## NdLiSe2 [P-3m1]
r2SCAN+rVV10 results
energy of formation: -1.86 eV per atom

## Cu2Rb3CsP2 [Pm]
r2SCAN results
energy of formation: -0.39 eV per atom

## tetragonal KSbF6 [P42/mcm]
r2SCAN+rVV10 results
energy of formation: -2.80 eV per atom

## AlBiPoTe4 [I-4]
r2SCAN+rVV10 results
energy of formation: -0.21 eV per atom

## Pd3Fe [I4/mmm]
r2SCAN results
energy of formation: -0.15 eV per atom
expt.: Pd3Fe (Pm-3m): formation enthalpy -63.99 kJ/mol (high-temperature direct synthesis calorimetry)

## (C4H8O2)(Br2)2 [P-1]
r2SCAN+D4 results
energy of formation: -0.25 eV per atom

## CoPd4Be5 [P4/mmm]
r2SCAN results
energy of formation: -0.51 eV per atom

## K4CO5 [P21/m]
PBEsol results
energy of formation: -1.51 eV per atom

## Lu2CaO2F4 [P-1]
HSE06 results
energy of formation: -3.86 eV per atom

## CoCrO4 [F-43m]
r2SCAN+U results
energy of formation: -1.50 eV per atom

## WCaBa2O6 [C2/m]
PBE results
energy of formation: -2.81 eV per atom

## NiScO3 [R3]
r2SCAN+U+rVV10 results
energy of formation: -2.39 eV per atom